Calculated properties

LaCN2Cl (P2_1/m) by PBEsol → lowest zone-centre optic mode frequency (negative when imaginary) 75.51 1/cm, direction-averaged optical dielectric constant 4.907, static refractive index n(0) averaged over directions 2.215
InGaNAs (Pmn2_1) by PBEsol → volume per atom 18.6 Å³ per atom
CaMg2Sb2 (P-3m1), +3% (0001) biaxial strain by PBEsol → lowest zone-centre optic mode frequency (negative when imaginary) 73.36 1/cm, average lattice thermal conductivity at 300 K 3.913 W m⁻¹ K⁻¹, basal-plane (⊥ c) lattice thermal conductivity at T = 300 K 4.003 W m⁻¹ K⁻¹, lattice thermal conductivity κ_L along c at 300 K 3.733 W m⁻¹ K⁻¹, lattice thermal conductivity (κ_xx + κ_yy + κ_zz)/3 at 300 K with one isotope per element 3.954 W m⁻¹ K⁻¹; vs lab value: unstrained CaMg2Sb2 (P-3m1): thermal conductivity = 4.55 W/(m K) (polycrystal, 295 K, laser flash)
RhPdNi2Ge2 (P4mm) by PBEsol (remark: without LO-TO splitting) → highest-frequency Γ mode without LO–TO splitting 302 1/cm
Y2CuTe (R3m) by HSE12 → volume per atom 26.9 Å³ per atom
MgHfO3 (R-3), cell parameters taken from CdHfO3 by r²SCAN (remark: without LO-TO splitting) → highest-frequency Γ mode without LO–TO splitting 603 1/cm
Ti3VC2N2 (P4mm) by SCAN → formation energy per atom -1.40 eV per atom
SnPb2O6 (C2/m) by r²SCAN → mass density 8.291 g/cc, avg. NN distance r_NN 2.110 Å, unit-cell parameter a 15.45 Å, b-axis lattice constant 3.314 Å, lattice constant c 4.933 Å, conventional-cell β 94.20 deg
RhAl3 (Pm-3n) by PBEsol → lowest zone-centre optic mode frequency (negative when imaginary) 124.5 1/cm, electron-phonon coupling strength λ 0.136, electron mean free path (EMFP) at 300 K 19.34 nm
Rb2PdCd2Cl8 (C2/m) by r²SCAN (remark: doubtful) → directionally averaged hole effective mass (harmonic mean) 4.007 m0
TiWS2Te2 (P-6m2), -1% uniaxial strain along [11-20] by r2SCAN+rVV10 → volume per atom 22.2 Å³ per atom
HfS2 (P63mc) by rVV10 → volume per atom 23.0 Å³ per atom
Mn2CoGe (F-43m), -2% (001) biaxial strain by PET-OMat-S (machine-learned potential) (remark: without LO-TO splitting) → highest-frequency Γ mode without LO–TO splitting 268 1/cm
YZrZn4 (F-43m) by r²SCAN → volume per atom 17.6 Å³ per atom
VMo3 (Fm-3m), on the lattice of VCr3 by vdW-DF2 → calculated E_gap 0.00 eV
Sc3PTe2 (I4/mmm), cell parameters taken from In3PTe2 by TM → electronic density of states near the Fermi level (within about 0.2 eV) 0.529 states/eV per atom
MgTi2C (P63/mmc) by MACE-MPA-0 (machine-learned potential) → bulk modulus 118 GPa
Mg3N2 (P6_3/mmc), +3% (0001) biaxial strain by r²SCAN → lattice strain perpendicular to the (0001) planes -1.343 %
Cu2ZrBi2 (P-3m1) by LDA → bulk modulus 50 GPa
KRb3Tl2I6 (C2) by r²SCAN (remark: doubtful) → directionally averaged hole effective mass (harmonic mean) 1.095 m0
Zr2RuZn (P4/mmm) by r²SCAN → electronic density of states near the Fermi level (within about 0.2 eV) 0.399 states/eV per atom
MgGa4P4S (R3m), cell parameters taken from CdGa4P4S by r²SCAN → avg. NN distance r_NN 2.374 Å, mean distance between the magnesium site and the 4 closest atoms 2.473 Å
LiVS3 (P1) by PBEsol+DMFT → largest long-lived d-shell local moment in the paramagnetic state 0.030 μB, highest instantaneous on-site magnetic moment of the d electrons 1.706 μB
Cd2AsI (I-42d) by r²SCAN → volume per atom 34.0 Å³ per atom